r2SCAN run on bismuth oxytelluride (space group No. 139) finished: calculated min. direct gap = 1.42 eV, calculated energy gap including spin-orbit interaction = 0.00 eV
HSE06 run on NaCuTiS3 (space group Pnma) finished: calculated min. direct gap = 0.93 eV
HSE06 run on Cu2ZnGeTeS3 (space group No. 8) finished: calculated min. direct gap = 1.17 eV, calculated energy gap including spin-orbit interaction = 1.15 eV
HSEsol run on Cd2Sn2As3P (space group C2) finished: calculated min. direct gap = 0.50 eV, mass per unit volume = 5.57 g/cm^3, energy above the convex hull of competing phases = 2 meV per atom
HSE06 run on Cs2GeTe4 (space group Pnma) finished: calculated min. direct gap = 1.03 eV, calculated energy gap including spin-orbit interaction = 0.93 eV
HSE06 run on BaSrHfZrO6 (space group No. 216) finished: calculated min. direct gap = 5.00 eV
HSE06 run on Ba2CuO2Br (space group No. 166) finished: calculated min. direct gap = 3.83 eV, calculated energy gap including spin-orbit interaction = 3.81 eV
HSE06 run on Pb3TiO5 (space group No. 99) finished: calculated min. direct gap = 2.31 eV, calculated energy gap including spin-orbit interaction = 1.83 eV
HSE06 run on BeGeAsP (space group No. 9) finished: calculated min. direct gap = 1.71 eV
HSEsol run on α-GeTe (space group R3m) finished: calculated min. direct gap = 0.89 eV, calculated energy gap including spin-orbit interaction = 0.55 eV, mass per unit volume = 6.27 g/cm^3, energy above the convex hull of competing phases = 18 meV per atom [experiment: band gap 0.6 eV (distorted rock salt), density 6.14 g/cm³]
HSE06 run on silver plumbite (space group No. 15) finished: calculated min. direct gap = 2.51 eV, calculated energy gap including spin-orbit interaction = 2.06 eV
HSE06+D3 run on HgZnS2 (space group R3m) finished: calculated min. direct gap = 1.49 eV, calculated energy gap including spin-orbit interaction = 1.48 eV, mass per unit volume = 6.25 g/cm^3, energy above the convex hull of competing phases = 36 meV per atom
HSE06 run on Er2Ti2O7 (space group Fd-3m) (remark: 4f levels left out) finished: calculated min. direct gap = 4.49 eV, calculated energy gap including spin-orbit interaction = 4.48 eV
HSE06 run on tin sesquioxide (space group No. 148) finished: calculated min. direct gap = 3.49 eV
HSE06 run on Ba3Fe2O6 (space group No. 139) finished: calculated min. direct gap = 3.17 eV
HSE06 run on SrZrGe2O7 (space group P21/c) finished: calculated min. direct gap = 5.74 eV
HSE06 run on Zn2NBr (space group No. 33) finished: calculated min. direct gap = 3.35 eV, calculated energy gap including spin-orbit interaction = 3.30 eV [experiment: band gap 3.28 eV]
HSE06 run on Cu2GeTeS2 (space group Cmc21) finished: calculated min. direct gap = 1.34 eV, calculated energy gap including spin-orbit interaction = 0.99 eV
HSE06 run on K2Nb3F9 (space group P-1) finished: calculated min. direct gap = 2.25 eV
HSE06 run on corundum-type Mg4Ta2O9 (space group No. 165) finished: calculated min. direct gap = 5.97 eV
HSEsol run on B1 magnesium telluride finished: calculated min. direct gap = 3.15 eV, mass per unit volume = 4.93 g/cm^3 [experiment: MgTe (F-43m): band gap 3.67 eV (2 K); MgTe (wurtzite, P63mc): density 3.85 g/cm³]
HSE06 run on chalcopyrite lithium gallium telluride finished: calculated min. direct gap = 2.57 eV, calculated energy gap including spin-orbit interaction = 2.22 eV [experiment: band gap 2.41 eV, band gap 2.31 eV (chalcopyrite)]
HSE06 run on half-Heusler TiPdSn (space group F-43m) finished: calculated min. direct gap = 1.68 eV, calculated energy gap including spin-orbit interaction = 0.72 eV, mass per unit volume = 7.81 g/cm^3, energy above the convex hull of competing phases = -64 meV per atom
HSE06 run on Ca3MoO6 (space group No. 148) finished: calculated min. direct gap = 4.02 eV, calculated energy gap including spin-orbit interaction = 4.01 eV
HSE06 run on MgZr(BO3)2 (space group No. 148) finished: calculated min. direct gap = 6.16 eV
r2SCAN run on MgScAlO4 (space group No. 10) finished: calculated min. direct gap = 4.81 eV
PBE0 run on PbGeF6 (space group No. 148) finished: calculated min. direct gap = 7.70 eV, mass per unit volume = 4.71 g/cm^3, energy above the convex hull of competing phases = -60 meV per atom
r2SCAN+rVV10 run on MgGa2SiAs4 (space group I-42m) finished: calculated min. direct gap = 1.22 eV, calculated energy gap including spin-orbit interaction = 1.15 eV
HSE06 run on BaHo2Te4 (space group No. 62) (remark: 4f levels left out) finished: calculated min. direct gap = 1.35 eV, calculated energy gap including spin-orbit interaction = 1.13 eV
HSE06+D3 run on Mg2TeBr2 (space group R-3m) finished: calculated min. direct gap = 2.78 eV, calculated energy gap including spin-orbit interaction = 1.86 eV, mass per unit volume = 4.39 g/cm^3, energy above the convex hull of competing phases = 49 meV per atom
HSE06 run on In2SnTe (space group No. 122) finished: calculated min. direct gap = 0.34 eV
HSE06 run on Tl2SnAs2O6 (space group No. 164) finished: calculated min. direct gap = 3.44 eV